Simulation summary

Formula	Symmetry	Case	Theory	Remark	Maximum zone-center phonon frequency (no LO-TO splitting) [cm⁻¹]	measured
CaZrRhAl	F-43m	-	PBEsol	without LO-TO splitting	301	-
ZnAlBO₄	I4̄, tetragonal	-	r²SCAN	without LO-TO splitting	936	-
AgCuAl₂S₂Te₂	C2, monoclinic	-	PET-OMAD-S+D3(BJ) (machine-learned potential)	without LO-TO splitting	413	-
BeHgCd2S4	R3m	-	PBEsol	without LO-TO splitting	599	-
YAgSSe	P2₁, monoclinic	-	PBEsol	without LO-TO splitting	290	-
ordered AlAs₀.₂₅Sb₀.₇₅	P4̄m2, tetragonal	ε_[100] = +1%, uniaxial	PBEsol	without LO-TO splitting	343	-
scandium nickel silicide Sc₂Ni₂Si	Immm, orthorhombic	(001)-plane biaxial strain: -2.25%	HSE06	without LO-TO splitting	411	-
zirconium arsenide Zr₂As	I4/mmm, tetragonal	-	PET-OMat-S (machine-learned potential)	without LO-TO splitting	279	-
yttrium nickel gallium carbide YNi₂Ga₂C	P4/mmm, tetragonal	-	MACE-MPA-0 (machine-learned potential)	without LO-TO splitting	405	-
intermetallic CaIrSn	P4/nmm, tetragonal	(001)-plane biaxial strain: +3%	PET-OMat-S (machine-learned potential)	without LO-TO splitting	199	-
SrIr2In2	I4/mmm	-	HSE06	without LO-TO splitting	210	-
coloradoite (mercury telluride)	-	(110)-plane biaxial strain: +0.5%	PBEsol	without LO-TO splitting	108	HgTe (zinc blende, F-43m): highest zone-centre phonon = 116 cm⁻¹ (film, 1.5 K, resonant Raman scattering)
AgCd2InO4	I-42m	on the lattice of AgZn2InO4	SevenNet-0+D3(BJ) (machine-learned potential)	without LO-TO splitting	630	-
HHgCl₃	P1̄, triclinic	under an applied pressure of 3 GPa	HSE06+D3	without LO-TO splitting	2658	-
Au5ZnAl2	Cmmm	-	PBEsol	without LO-TO splitting	220	-
ordered In₀.₇₅Ga₀.₂₅P₀.₅Sb₀.₅	R3m, rhombohedral	(0001)-plane biaxial strain: +2.4%	r²SCAN	without LO-TO splitting	335	-
B₄P₂AsSb	Pmm2, orthorhombic	-	PBEsol	without LO-TO splitting	733	-
Mg3HgTe4	P-43m	at 2 GPa	PBEsol	without LO-TO splitting	281	-
Cd₂Al₂Se₃Te₂	P3̄m1, trigonal	-	r²SCAN+D3(BJ)	without LO-TO splitting	462	-
RbBa₂SbO	P4/mmm, tetragonal	-	MACE-MPA-0 (machine-learned potential)	without LO-TO splitting	273	-
ordered Mg₀.₆Zn₀.₄	P3̄m1, trigonal	-	PBEsol	without LO-TO splitting	286	-
intermetallic Ta₂PtAl₃	R3̄m, rhombohedral	-	r²SCAN	without LO-TO splitting	552	-
gamma′-trinickel aluminide	-	+2% strain along [001], no Poisson relaxation	PBEsol	without LO-TO splitting	331	-
LiI	P-3m1	-0.5% uniaxial strain along [1-100]	r²SCAN+D3(BJ)	without LO-TO splitting	298	LiI (Fm-3m): highest zone-centre phonon = 144 cm⁻¹ (film, far-infrared transmission)
YMoPb	P4/nmm	on the lattice of YMoGe	r²SCAN	without LO-TO splitting	262	-
cesium gold arsenide Cs₂AuAs	Cmcm, orthorhombic	-	PBEsol	without LO-TO splitting	206	-
MnFeAl2	P4/mmm	+2% biaxial strain in the (100) plane	HSE06	without LO-TO splitting	309	-
strontium lead sulfide Sr₂PbS₄	P2₁/m, monoclinic	lattice parameters set to Sr₂GeS₄ values	r²SCAN	without LO-TO splitting	368	-
RuCo2Al3	P4/mmm	-	PBEsol	without LO-TO splitting	415	-
BaTlO₆I	P312, trigonal	-	PBEsol	without LO-TO splitting	666	-
MgCu₂GeTeSe₃	Cm, monoclinic	-	r²SCAN	without LO-TO splitting	285	-
InAl₄N₂P₃	R3m, rhombohedral	-	r²SCAN	without LO-TO splitting	743	-